Simulation summary

NaCu7O4 in C2/m, No. 12
functional: GGA-PBEsol
formation enthalpy: -0.5 eV/atom

YbMn2Sn2 in I4/mmm, No. 139
functional: r²SCAN
remark: not the ground state; doubtful
formation enthalpy: -0.3 eV/atom

BaIrCu2 in R-3m, No. 166
functional: r²SCAN
calculated band gap: 0.0 eV

Mg3Hg3S4Se2 in P3m1
functional: GGA-PBEsol
remark: without LO-TO splitting
maximum zone-center phonon frequency (no LO-TO splitting): 353 cm^-1

ScNiCoGe in F-43m, No. 216, pressure: 15 GPa
functional: GGA-PBEsol
V/N: 12 A^3/atom

PbZn3S3Te in R3m
functional: HSE
remark: doubtful: it includes the strain energy of another functional's geometry
formation enthalpy: -0.7 eV/atom

Ni3GeSe4 in Pmm2
functional: MACE-MPA-0 (machine-learned potential)
total energy with respect to the I-42m-ordered phase: 23.66 meV atom⁻¹

Ti3Mo4 in I4/mmm, No. 139, ε_biax = -1.6% in the (001) plane
functional: r²SCAN
lattice parameter along the a axis: 3.091 Å
lattice parameter c: 22.98 Å
ρ_calc: 7.976 g/cc
nearest-neighbor distance averaged over all atoms: 2.686 Å
shortest center-to-vertex distance in the Ti coordination polyhedron: 2.719 Å
d_max from Ti to its first coordination shell: 3.509 Å

ordered In0.25Al0.5Ga0.25Sb0.75As0.25 in Pm, No. 6
functional: SG4
formation enthalpy: -0.1 eV/atom

yttrium sesquioxide (Y2O3) in Pbca, No. 61
functional: HSE
calculated smallest direct gap: 6.129 eV
experiment: Y2O3 (cubic, Ia-3): band gap = 5.6 eV

Fe4NiGa2 in R-3m, No. 166, ε_biax = +0.75% in the (0001) plane
functional: optB88-vdW
net spin moment: 1.2 Bohr magnetons per atom

wolframite-type ScTaO4 in P2/c
functional: HSE
lattice parameter along the a axis: 4.808 Å
lattice parameter b: 5.694 Å
lattice parameter c: 5.116 Å
ρ_calc: 6.876 g/cc
nearest-neighbor distance averaged over all atoms: 1.953 Å
β angle of the conventional unit cell: 91.48 °

ordered Cd0.4Hg0.4Zn0.2Se0.6S0.4 in Cm, No. 8
functional: HSE
calculated smallest direct gap: 1.000 eV

NbAs in I41md
functional: GGA-PBEsol
V/N: 17 A^3/atom
experiment: volume = 17.39 Å³/atom (diffraction)

FeCoSi in P6_3/mmc, No. 194, same cell size and shape as FeCoGa
functional: PBEsol+DMFT
calculated band gap: 0.0 eV

La4PTe2O in P2/m, No. 10
functional: MACE-MPA-0 (machine-learned potential)
formation enthalpy: -1.9 eV/atom

Pb3Ge2Sn in I-4m2, -2.25% biaxial strain in the (001) plane
functional: TM
density of states within about 0.2 eV of the Fermi energy: 0.274 states/eV per atom

Pb2HfNbO6 in P4/mmm, No. 123, P4/mmm ordering, 33% unlike pairs
functional: DFT-LDA
calculated band gap: 0.0 eV

FeNiPt6 in I4/mmm, No. 139
functional: v2-sregTM
calculated band gap: 0.0 eV

Ti2WAl2 in C2/m, -2.4% biaxial strain in the (001) plane
functional: PBEsol+DMFT
calculated band gap: 0.0 eV

MgCd2Cl6 in C2/m, No. 12
functional: evGW0@r2SCAN
calculated band gap: 6.5 eV

Li2HgSiSSe3 in Cm, No. 8, Cm ordering, 50% unlike pairs
functional: GGA-PBEsol
E − E(Cm order, 67% unlike pairs): 2.859 meV atom⁻¹

Pt2SiGe2 in R3m, No. 160
functional: OFR2
remark: doubtful: it includes the strain energy of another functional's geometry
formation enthalpy: 0.1 eV/atom

C7H5IO2 in P21, at 1.5 GPa
functional: r2SCAN+D3(BJ)
wavenumber of the lowest-lying optical phonon at the Brillouin zone centre (negative if imaginary): 33.86 cm^-1